Simulation summary

NbCoNiAl (P42/mmc) by MS-B86bl (remark: doubtful) -> largest spin moment on one atom 1.261 μB
CrTiF5 (No. 71) by HSE -> largest spin moment on one atom 3.329 μB
La2Fe17B3 (No. 166) by GGA-PBE -> largest spin moment on one atom 2.650 μB
SrMg2NiF8 (P2/m), spins up-up-down by rVV10+U -> largest spin moment on one atom 1.769 μB, energy relative to the parallel start -0.162 meV per Ni atom
CsRbMgCrH6 (No. 156), spins alternating (0001) planes by HSEsol -> largest spin moment on one atom 1.998 μB
weberite-type Gd3NbO7 (No. 20), +3% shear strain between [010] and [100] by PBEsol+SOC -> largest spin moment on one atom 6.737 μB, largest orbital moment on one atom, in size 0.017 μB
PtNiPb2O6 (No. 146) by mTASK -> largest spin moment on one atom 1.708 μB
FeCoC (No. 10), spins up-up-down-down by GGA-PBEsol -> largest spin moment on one atom 1.215 μB, energy relative to the parallel start 30.17 meV per Fe atom, density of states within about 0.4 eV of the Fermi level 1.056 states/eV per atom
CdZnCr3O8 (No. 186) by PBE+U -> largest spin moment on one atom 2.300 μB
Cr2Se2ClI (No. 25), +2% biaxial strain in the (001) plane by r²SCAN -> largest spin moment on one atom 3.182 μB
SrMnCl4 (No. 10), spins up-up-down by DD-r²SCANH -> largest spin moment on one atom 4.635 μB
Ti3Au2In (No. 123), at 16 GPa by DFT-LDA (remark: doubtful) -> largest spin moment on one atom 0.000 μB
MnCr2O8 (No. 147), spins up-up-down by TASK -> largest spin moment on one atom 2.962 μB
MnSn2O2Cl2 (C2/m), spins up-up-down by DFT-LDA -> largest spin moment on one atom 4.154 μB, energy relative to the parallel start -25.16 meV per Mn atom
BaOsF6 (R-3m) by rMS-RPBEl -> largest spin moment on one atom 1.617 μB
Mn2GeCl6 (No. 12), spins 90° spiral by r²SCAN+rVV10 -> largest spin moment on one atom 4.437 μB, energy relative to the parallel start -1.999 meV per Mn atom
MnAsS4 (C2/m), spins 120° spiral by rev-vdW-DF2 -> largest spin moment on one atom 2.310 μB, energy relative to the parallel start 42.93 meV per Mn atom
AgCr4MnSe8 (No. 216), -2.4% biaxial strain in the (001) plane by HSE -> largest spin moment on one atom 4.349 μB
La4Ni3PtO10 (P-1), -2% biaxial strain in the (001) plane by r²SCAN -> largest spin moment on one atom 1.625 μB, energy relative to the unstrained cell 8.868 meV/atom, mean in-plane stress, positive in tension -5.286 GPa
SnReS2Se2 (No. 12) by DFT-LDA (remark: doubtful: differences from other cells or methods may come from unequal k-meshes, smearings or other settings) -> largest spin moment on one atom 0.586 μB
Li4BiMn3O8 (R-3m) by r²SCAN -> largest spin moment on one atom 4.190 μB
Cs2MnCl5Br (No. 107), spins up-up-down by BLYP -> largest spin moment on one atom 2.924 μB, energy relative to the parallel start -1.114 meV per Mn atom
USn3 (No. 123), +4.5% biaxial strain in the (110) plane by GGA-PBEsol (remark: doubtful: the result may have an error that comes from the set-up or the analysis) -> largest spin moment on one atom 2.029 μB
BiTl2FeO6 (P1), spins 120° spiral by r²SCAN -> largest spin moment on one atom 3.872 μB, energy relative to the parallel start -20.16 meV per Fe atom
La6IrO12 (No. 148), +1% biaxial strain in the (0001) plane by GGA-PBEsol -> largest spin moment on one atom 1.529 μB, median energy of the optical transitions 6.006 eV, energy relative to the unstrained cell 1.978 meV/atom, mean in-plane stress, positive in tension 2.186 GPa
KCrS2O8 (No. 147) by HSE -> largest spin moment on one atom 2.849 μB
2H-CuCrO2, spins parallel by HSE -> largest spin moment on one atom 2.895 μB [experiment: CuCrO2 (R-3m): ordered moment = 2.8 μB (for Cr, give or take 0.2, the largest moment of an elliptical helix, at 5 K, by neutron diffraction, on a single crystal)]
rutile VO2 (P42/mnm), spins parallel by r²SCAN -> largest spin moment on one atom 1.118 μB
KGdTe2 (R-3m), +0.5% uniaxial strain along [1-100] by GGA-PBEsol -> largest spin moment on one atom 6.954 μB, energy relative to the unstrained cell 0.112 meV/atom, uniaxial stress, positive in tension 0.207 GPa
Cs2Li2RhO4 (No. 71) by mTASK -> largest spin moment on one atom 0.640 μB
C10H14FeN4O12 (No. 2), at 4 GPa by rVV10 -> largest spin moment on one atom 3.525 μB
gamma-Ni2SiO4, +3% biaxial strain in the (001) plane, other dimensions held by r²SCAN+rVV10 -> largest spin moment on one atom 1.674 μB [experiment: unstrained Ni2SiO4 (Pnma): ordered moment = 2.03 μB (for Ni, 2 K, neutron powder diffraction)]